half-Heusler TiNiSb | r2SCAN | length of lattice vector a: 5.910 angstrom | volumetric mass density: 7.345 g/cc | mean NN distance: 2.559 angstrom | min. internuclear distance: 2.559 angstrom [measured: a = 5.872 Å (diffraction)]
Ca4Pt3 (R-3m) | r2SCAN | length of lattice vector a: 4.900 angstrom | lattice parameter c: 24.01 angstrom | volumetric mass density: 7.441 g/cc | mean NN distance: 2.993 angstrom | min. internuclear distance: 2.993 angstrom